Calculated properties

compound; symmetry; system; functional; remark; top zone-centre optical mode [cm^-1]; experimental value
ZrLaNO2; Pmma; -; PBEsol; without LO-TO splitting; 883; -
Al2AsSb; R3m; ε_biax = +0.8% in the (0001) plane; PET-OMat-S+D3(BJ) (machine-learned potential); without LO-TO splitting; 361; -
cubic perovskite SZO; -; -; PBEsol; without LO-TO splitting; 570; -
wurtzite gallium antimonide; P63mc; -; PBE; without LO-TO splitting; 213; GaSb (zinc blende, F-43m): highest zone-centre phonon 225.6 cm⁻¹ (Raman scattering)
CrTaV2C4; C2/m; -; PET-OMat-S (machine-learned potential); without LO-TO splitting; 738; -
NiPtFeMn; Pmmm; -; PET-OMat-S (machine-learned potential); without LO-TO splitting; 263; -
HfIn2MgO6; P-6m2; -; MACE-MPA-0 (machine-learned potential); without LO-TO splitting; 615; -
BeCd2SeTe2; P3m1; -; PBE; without LO-TO splitting; 496; -
BiCuTe2; R-3m; -; SevenNet-0 (machine-learned potential); without LO-TO splitting; 121; -
Ti2Mo2Si3Ge; Pm; -; PET-OMat-S (machine-learned potential); without LO-TO splitting; 414; -
Pt3PdO3Te; Pm; -; MACE-MPA-0 (machine-learned potential); "doubtful: it relaxed to a cell whose proportions differ from the given one's by over 8%; without LO-TO splitting"; 483; -
Ti2HfSr3O9; P-3m1; ε_biax = +1.5% in the (0001) plane; PBEsol; without LO-TO splitting; 829; -
CuTa; P63/mmc; -; PET-OMat-S (machine-learned potential); without LO-TO splitting; 360; -
Sn3CaBa2O9; Amm2; -; MACE-MPA-0 (machine-learned potential); without LO-TO splitting; 714; -
ZnK4CSe; R3m; -; PET-OMat-S (machine-learned potential); without LO-TO splitting; 657; -
LaScSb2O6; R3m; -; SevenNet-0+D3(BJ) (machine-learned potential); without LO-TO splitting; 709; -
PtS2; P-3m1; +1% biaxial strain in the (0001) plane; LDA; without LO-TO splitting; 352; PtS2 (P-3m1): highest zone-centre phonon 343 cm⁻¹ (film, Raman)
Al8P7As; R3; -; GFN1-xTB (tight binding); without LO-TO splitting; 397; -
GaInAs2; P3m1; -; PET-OMat-S (machine-learned potential); without LO-TO splitting; 229; -
CaF2-type cobalt disilicide; -; ε_biax = -1% in the (111) plane; r2SCAN; without LO-TO splitting; 362; -
arsenic tritelluride (As2Te3); C2/m; -; PET-OMat-S+D3(BJ) (machine-learned potential); without LO-TO splitting; 198; highest zone-centre phonon 200 cm⁻¹ (alpha, monoclinic, powder, 300 K, Raman spectroscopy)
Zn2Au; I4/mmm; uniaxial strain ∥ [110]: +1.5%; vdW-DF-cx; without LO-TO splitting; 225; -
Ge3C; P3m1; -; LDA; without LO-TO splitting; 675; -
hexagonal close-packed lithium metal; -; uniaxial strain ∥ [11-20]: -2%; optB88-vdW; without LO-TO splitting; 319; -